How well do first-principles methods describe Tl2Sn2S5 (C2/c)?

Band gap. Calculations give 2.36 eV with DD-r2SCANH with spin-orbit coupling, 1.63 eV with r2SCAN+rVV10, 1.72 eV with r2SCAN, 2.12 eV with HSE06 and 1.14 eV with PBE. Experiment gives 1.17 eV.

Volume. Calculations give 25.96 Å³/atom with r2SCAN+rVV10, 27.8 Å³/atom with PBE and 26.77 Å³/atom with r2SCAN. Measurements give 25.97 Å³/atom (diffraction).

Density. Calculations give 5.56 g/cm³ with r2SCAN, 5.73 g/cm³ with r2SCAN+rVV10 and 4.84 g/cm³ with PBE. In the lab it is 5.73 g/cm³ (monoclinic, calculated from lattice parameters, X-ray).